Simulation summary

Compound  Symmetry  System  Functional  Atomic volume [Å3/atom]  experiment
hexagonal TaMoS2Se2  P-6m2, hexagonal  -  PBE+D3(BJ)  19.2  -
hexagonal Al4B4N4As3P  P-6m2, hexagonal  +1.5% (0001) biaxial strain  PBE+D3(BJ)  15.1  -
LaNbSe4  P-4m2  at 1.5 GPa  PET-MAD-S 1.6 (machine-learned potential)  25.4  -
trigonal ordered In0.5Al0.25Ga0.25S0.25Se0.75  P3m1, trigonal  uniaxially strained by +1.6% along [1-100]  PBE+D3(BJ)  26.2  -
monoclinic ordered In0.6Al0.4As  Cm, monoclinic  +3% (100) biaxial strain  GGA-PBE  28.1  -
CuPt-ordered GaP0.5As0.5  -  -  GGA-PBEsol  21.4  -
tetragonal Li2SrGeS4  I-42m, tetragonal  +0.8% (001) biaxial strain  PBE+D3  21.2  unstrained Li2SrGeS4 (I-42m): volume 20.73 Å³/atom (293 K, diffraction)
trigonal ordered MoSe0.5Te1.5  P3m1, trigonal  -  DFT-LDA  22.6  -
Si3Ge2Sn  P3m1  -  GGA-PBE  23.9  -
tetragonal PbBi2Nb2O9  I4/mmm, tetragonal  -  PET-OMAD-S+D3(BJ) (machine-learned potential)  13.1  volume 13.78 Å³/atom (diffraction)
CoNiSi4  C2/m  +1.5% biaxial strain in the (001) plane  SevenNet-l3i5 (machine-learned potential)  13.1  -
monoclinic WTiV2O8  P2/m, monoclinic  uniaxially strained by -1.5% along [001]  GGA-PBE  10.6  -
orthorhombic PbTiCSn  Pmm2, orthorhombic  pressurized to 1 GPa  PBE+D3(BJ)  21.4  -
cubic Ba2ZrSnO6  Fm-3m, cubic  -  r2SCAN meta-GGA  14.5  -
beta-brass (CuZn)  -  -1.2% (110) biaxial strain  vdW-DF-cx  12.2  unstrained CuZn (Pm-3m): volume 12.77 Å³/atom (diffraction)
orthorhombic ordered In0.75Ga0.25Se  Cmmm, orthorhombic  -  MACE-MPA-0 (machine-learned potential)  25.4  -
tetragonal Mo9CoB6  I4/m, tetragonal  -  GGA-PBE  11.5  -
tetragonal Pb6S3Se2Te  P4/mmm, tetragonal  pressurized to 1 GPa  TPSS  28.6  -
CuAu-ordered Ga0.5In0.5Sb  -  -  GGA-PBEsol  31.4  -
hexagonal LaFe3Si2  P6/mmm, hexagonal  -  SevenNet-l3i5 (machine-learned potential)  14.7  -
monoclinic ordered Mg0.5Zn0.5O  Pm, monoclinic  -1.5% (001) biaxial strain  MACE-MPA-0+D3(BJ) (machine-learned potential)  11.8  -
BiP  F-43m  -  GGA-PBEsol  32.9  -
hexagonal ordered Ta0.5Nb0.5C  P-6m2, hexagonal  pressurized to 5 GPa  r2SCAN meta-GGA  13.0  -
hexagonal ordered GaSe0.5S0.5  P-6m2, hexagonal  -  PBE+D3(BJ)  22.8  -
rhombohedral ordered NaTa0.5Nb0.5O3  R3, rhombohedral  +2% (0001) biaxial strain  CHGNet 0.3.0 (machine-learned potential)  12.7  -
tetragonal Lu2CoAl8  P4/mmm, tetragonal  pressurized to 12 GPa  PET-OMat-S (machine-learned potential)  15.7  -
Ba2YNbO6  Fm-3m  +1% biaxial strain in the (111) plane  GGA-PBE  15.6  unstrained Ba2YNbO6 (Fm-3m): volume 14.99 Å³/atom (diffraction)
trigonal ordered PbGe0.5Si0.5O4  P3, trigonal  -  SevenNet-l3i5 (machine-learned potential)  22.1  -
WMo3N4  P2/m  +2.4% biaxial strain in the (010) plane  r2SCAN meta-GGA  10.3  -
monoclinic ordered YTa0.5Nb0.5O4  P2, monoclinic  -  MACE-MPA-0 (machine-learned potential)  12.7  -
orthorhombic Gd2VB2  Pnma, orthorhombic  -  PBE+U  19.1  -
orthorhombic Na2PtO3  Fddd, orthorhombic  -1% (001) biaxial strain  GGA-PBE  11.5  unstrained Na2PtO3 (Fddd): volume 11.17 Å³/atom (diffraction)